{"compound": "YIn2Te2S2", "space_group": "Cm", "method": "PBEsol", "atomic volume [Å³ per atom]": 27.4}
{"compound": "ZnHg3Te4", "space_group": "R3m", "method": "r2SCAN", "atomic volume [Å³ per atom]": 33.7}
{"compound": "fluorite-type In2Au", "system": "uniaxial strain ε = +1.5% along [110]", "experiment": "unstrained In2Au (Fm-3m): volume 22.91 Å³/atom (diffraction)", "method": "r2SCAN", "atomic volume [Å³ per atom]": 23.7}
{"compound": "MoNbTiSi6", "space_group": "P2", "method": "PBEsol", "atomic volume [Å³ per atom]": 13.8}
{"compound": "L12 PtPd3", "space_group": "Pm-3m", "system": "-2% biaxial strain in the (001) plane", "method": "MS-B86bl", "atomic volume [Å³ per atom]": 14.6}
{"compound": "Hg3SSeTe", "space_group": "Cm", "method": "HSE06", "atomic volume [Å³ per atom]": 30.1}
{"compound": "MgCa4S5", "space_group": "Immm", "method": "HSE06", "atomic volume [Å³ per atom]": 22.0}
{"compound": "TaLaSr2O6", "space_group": "R-3", "method": "B3LYP", "atomic volume [Å³ per atom]": 15.6}
{"compound": "MoW2Ta", "space_group": "Immm", "system": "P = 8 GPa", "method": "r2SCAN+D3(BJ)-ATM+SOC", "atomic volume [Å³ per atom]": 15.7}
{"compound": "AlGa3Ca", "space_group": "I4mm", "method": "r2SCAN+rVV10+SOC", "atomic volume [Å³ per atom]": 20.0}
{"compound": "CdAg2GeCl6", "space_group": "R3", "method": "PBEsol", "atomic volume [Å³ per atom]": 23.4}
{"compound": "AlZn3Ca", "space_group": "I4mm", "method": "PET-OMat-S (machine-learned potential)", "atomic volume [Å³ per atom]": 19.7}
{"compound": "Si (silicon)", "space_group": "C2/m", "system": "uniaxial strain ε = +2% along [100]", "experiment": "unstrained Si (Fd-3m): volume 20.02 Å³/atom (diffraction)", "method": "r2SCAN", "atomic volume [Å³ per atom]": 21.2}
{"compound": "Y2VCu3", "space_group": "R-3m", "method": "HSE06", "atomic volume [Å³ per atom]": 18.7}
{"compound": "2H-tungsten diselenide", "system": "uniaxial strain ε = -1% along [0001]", "experiment": "unstrained WSe2 (P63/mmc): volume 20.15 Å³/atom (diffraction)", "method": "rev-vdW-DF2", "atomic volume [Å³ per atom]": 20.4}
{"compound": "B2 RhAl", "space_group": "Pm-3m", "method": "PBEsol", "atomic volume [Å³ per atom]": 13.1}